Simulation summary

tetragonal GdSnO (gadolinium tin oxide) (P4/nmm, No. 129)
functional: optB86b-vdW+U
magnetic moment per atom: 2.3 Bohr magnetons per atom

tetragonal InGa6As7 (indium gallium arsenide) (I-4m2, No. 119)
functional: GW (G0W0 from r²SCAN)
computed Eg: 1.2 eV

HgBiAs (R3m), on the lattice of HgSbAs
functional: WC
electronic DOS in a window of about ±0.2 eV centered on the Fermi energy: 0.402 states/eV per atom
average vF: 9.056 10⁵ m/s

tetragonal Rb5AuI4 (rubidium gold iodide) (I4/mmm, No. 139), constrained to the Cs5AuI4 lattice
functional: r²SCAN
average nearest-neighbor distance ⟨dNN⟩: 3.798 Å
Rb-site bond length averaged over the 6 nearest neighbours: 3.854 Å

orthorhombic GeSn3Te3Se (Amm2, No. 38)
functional: WC
computed Eg: 0.0 eV

monoclinic K3RbAu2P2 (potassium rubidium gold phosphide) (Pm, No. 6)
functional: GGA-PBEsol
Debye temperature from elastic constants: 160.9 K

trigonal Co2AlSi2 (cobalt aluminum silicide) (P-3m1, No. 164), (10-10) plane strained biaxially by +1.5%, remaining dimensions unchanged
functional: HSE12s
lowest ω_opt(Γ) (< 0 if imaginary): 221.6 cm⁻¹

Na2Hg2TeSe (C2/m)
functional: GGA-PBEsol
remark: doubtful
one-third of the trace of the high-frequency dielectric tensor: 8.391
long-wavelength index of refraction (isotropic average): 2.897

tetragonal BeCu2GeTe4 (I-4, No. 82)
functional: PBEsol0
volume: 25 Å^3/atom

RhAs (Pnma)
functional: HSE
computed Eg: 0.0 eV
experimental value: band gap 0 eV (B31, a metal, no gap)

CaRuPb2O6 (R-3)
functional: GGA-PBEsol
polycrystalline shear wave velocity: 2.278 km s⁻¹
Debye temperature from elastic constants: 319.0 K

tetragonal Sc2PdCu2 intermetallic (I4/mmm, No. 139)
functional: GGA-PBEsol
bulk modulus: 119 GPa

rhombohedral In3Al2P2As3 (R3m, No. 160), biaxial ε∥ = +1%, (0001) plane
functional: HSE
remark: without LO-TO splitting
highest-frequency Γ mode without LO–TO splitting: 436 cm⁻¹

3R-tantalum disulphide (R3m, No. 160), biaxial ε∥ = -1%, (0001) plane
functional: r²SCAN+D3(BJ)
volume: 19 Å^3/atom
experimental value: unstrained TaS2 (Fmm2): volume 35.06 Å³/atom (diffraction)

cubic TiCu7 intermetallic (Fm-3m, No. 225), constrained to the TiIr7 lattice
functional: GGA-PBEsol
remark: doubtful
magnetic moment per atom: 0.1 Bohr magnetons per atom

orthorhombic AgHS (Aem2, No. 39), (100) plane strained biaxially by +1.5%, remaining dimensions unchanged
functional: HSE06+D3
average nearest-neighbor distance ⟨dNN⟩: 1.690 Å
minimum first-shell distance around Ag: 2.374 Å
longest Ag bond length in the first coordination shell: 2.374 Å

monoclinic As3PS6 (P21, No. 4)
functional: HSE06+D3(BJ)
computed Eg: 2.9 eV

monoclinic BaMgTeSe (Pm, No. 6)
functional: r²SCAN+D4
remark: doubtful
electron effective mass: 0.57 m_e

trigonal ScPd2Ga2 intermetallic (P-3m1, No. 164)
functional: GGA-PBEsol
remark: without LO-TO splitting
highest-frequency Γ mode without LO–TO splitting: 245 cm⁻¹

tetragonal HfMnAu4 intermetallic (P4/mmm, No. 123), at 16 GPa
functional: GGA-PBEsol
remark: without LO-TO splitting
highest-frequency Γ mode without LO–TO splitting: 225 cm⁻¹

monoclinic In3GaAlSb5 (indium gallium aluminum antimonide) (Cm, No. 8)
functional: TM
remark: doubtful: the cell isn't fully relaxed
formation energy: 0.0 eV atom⁻¹

rhombohedral Be2Cd3STe4 (R3m, No. 160)
functional: r²SCAN
volume: 28 Å^3/atom

trigonal manganese gallium oxide (MnGa2O4) (P-3m1, No. 164)
functional: rVV10
remark: not the ground state
formation energy: -1.8 eV atom⁻¹

rhombohedral BeCdZn2S4 (beryllium cadmium zinc sulfide) (R3m, No. 160), biaxial ε∥ = +3%, (0001) plane
functional: HSE
computed min. direct gap: 2.946 eV